Simulation summary

With WC, we obtain for cubic strontium hafnate (at 8 GPa) an average electron effective mass of 0.46 m0. Calculations on Ge1 O2 Sn1 (space group P4/nmm) (at 2 GPa) with LDA (remark: doubtful: the gap is so narrow that the bands may be crossed or inverted) yield a calculated direct band gap of 0.691 eV. Calculations on Ga6 In1 N8 Y1 (space group C2/m) with SevenNet-0 (machine-learned potential) (remark: without LO-TO splitting) yield a maximum zone-center phonon frequency (no LO-TO splitting) of 634 1/cm. Calculations on chromium(III) arsenate (space group Cmcm) with PET-OMat-S+D3(BJ) (machine-learned potential) (remark: not the ground state; without LO-TO splitting) yield a maximum zone-center phonon frequency (no LO-TO splitting) of 876 1/cm. Calculations on Ni1 Si4 Ti3 (space group Pm) with LDA yield a minimum first-shell distance around Ni of 2.252 Å and a distance from Ni to its farthest first-shell neighbor of 2.838 Å. With SevenNet-l3i5 (machine-learned potential), we obtain for TiNbMo2 (space group P2/m) a cell volume per atom of 16.5 Å³ per atom. Calculations on SnSi4C5 (space group R3m) (+4.5% biaxial strain in the (0001) plane, other dimensions held) with PBE yield a calculated bandgap of 1.36 eV. Calculations on PdAu3In (space group P3m1) with r2SCAN yield a calculated bandgap of 0.00 eV. Calculations on Al1 Ga3 N4 (space group P3m1) (-1.6% strain applied along the [0001] axis) with LDA yield a calculated bandgap of 2.47 eV. When Al0.25Ga0.75N (alloy) is measured, the optical gap is 4.2 eV (film, nanostructure, 10 K, approximate absorption edge, waveguide layer in GaN quantum dot heterostructure, photoluminescence excitation). Calculations on LiGaO2 (space group P4/mmm) with PBE yield a ΔE relative to Pna21 of 229.7 meV/atom. With GFN1-xTB (tight binding), we obtain for Mo3ReSe8 (space group Pmm2) (remark: doubtful: it relaxed to a cell whose proportions differ from the given one's by over 8%; without LO-TO splitting) a maximum zone-center phonon frequency (no LO-TO splitting) of 290 1/cm. Calculations on nickel monosilicide (space group Pmmn) (-1.5% strain applied along the [100] axis) with r2SCAN yield a cell length a of 2.905 Å, a unit cell dimension b of 3.313 Å, a length of lattice vector c of 4.679 Å, a theoretical density of 6.401 g/cc, an average nearest-neighbour interatomic distance of 2.339 Å and a minimum first-shell distance around Si of 2.339 Å. Measurements on NiSi (Pmmn) find a = 3.021 Å (synchrotron powder XRD, on the paper's own axes). Measurements on unstrained NiSi (orthorhombic, Pnma) find a density of 5.97 g/cm³ (calculated from X-ray lattice constants). With r2SCAN, we obtain for thortveitite-type magnesium pyroarsenate an average electron effective mass of 0.42 m0. Calculations on strontia (space group P4/nmm) with RPBE (remark: doubtful: it relaxed to a cell whose proportions differ from the given one's by over 8%) yield a cell volume per atom of 20.3 Å³ per atom. In experiments on SrO (Fm-3m), the volume is 17.01 Å³/atom (diffraction). Calculations on tellurium (space group Pm3̄m) with PBEsol yield a cell volume per atom of 31.1 Å³ per atom. In the lab, Te (P3121) shows a volume of 33.94 Å³/atom (diffraction). Calculations on Ge1 O4 Si1 (space group Cmmm) (-2% strain applied along the [100] axis) with PBE yield a distance from O to its farthest first-shell neighbor of 1.945 Å and a ⟨ε⊥⟩ of 0.255 %. Calculations on anatase-type stannic oxide with GW (G0W0 from PBE) yield a calculated bandgap of 3.13 eV. As measured, SnO2 (phase not stated) has a band gap of 3.5 eV (approximate value, undoped n-type). Calculations on Cd1 S2 Zn1 (space group F4̄3m) with r2SCAN yield an energy difference ΔE with respect to the P4̄m2 ordered configuration of 17.72 meV/atom. Calculations on C2 Ge4 Si5 Zr1 (space group Cm) with PET-OMat-S (machine-learned potential) (remark: without LO-TO splitting) yield a maximum zone-center phonon frequency (no LO-TO splitting) of 653 1/cm. With bond-order (force field), we obtain for zinc-blende GaAs (space group F-43m) (-3% biaxial strain in the (001) plane, other dimensions held) an E_strained − E_unstrained of 23.19 meV/atom and an average in-plane stress (tensile positive) of -5.777 GPa. Calculations on a sheet of Sc2Se2Te (+2.4% biaxial strain in its plane) with PBEsol yield an E_vac − E_VBM of 5.79 eV. Calculations on Mo1 O9 Te2 (space group P3̄m1) (at 3 GPa) with PBEsol yield a volumetric strain of -1.439 %. With PBEsol, we obtain for O6 Si2 Sn1 (space group C222) (remark: doubtful) a unit cell dimension b of 9.554 Å. With PBEsol, we obtain for C1 N5 Ti6 (space group P2/m) (+1.6% (001) biaxial strain) a distance from N to its farthest first-shell neighbor of 2.148 Å and a perpendicular strain ε⊥ along the (001) normal of -1.008 %. Calculations on Mn2 O6 Ti1 Zr1 (space group R3) with RPBE (remark: not the ground state) yield a largest local spin magnetic moment μ_spin of 4.339 Bohr magnetons. With MACE-MPA-0 (machine-learned potential), we obtain for WZrS4 (space group P2221) a cell volume per atom of 26.6 Å³ per atom. Calculations on Co1 Ni2 Si6 (space group I4/mmm) with revPBE yield a density of states within about 0.4 eV of the Fermi energy of 0.153 states/eV per atom. With GFN1-xTB (tight binding), we obtain for C8 Si7 Ta1 (space group R3m) (+2.4% strain applied along the [0001] axis) (remark: doubtful: the average over energy may be far from the value at the Fermi level itself, and can even change the other way) a density of states within about 0.4 eV of the Fermi energy of 0.159 states/eV per atom. With vdW-DF-C09, we obtain for TaNbV2O10 (space group Pm) (remark: doubtful: it includes the strain energy of another functional's geometry) an E_form of -2.74 eV atom⁻¹. With PBEsol, we obtain for C11b niobium disilicide a density of states within about 0.2 eV of the Fermi energy of 0.315 states/eV per atom. Calculations on Mo1 Re1 S8 W2 (space group Pm) with optB88-vdW yield a density of states within about 0.4 eV of the Fermi energy of 0.320 states/eV per atom. With PBE, we obtain for Pd4Ga3Si (space group R3) a cell length a of 7.041 Å, a length of lattice vector c of 8.408 Å, a theoretical density of 9.149 g/cc and an average nearest-neighbour interatomic distance of 2.515 Å.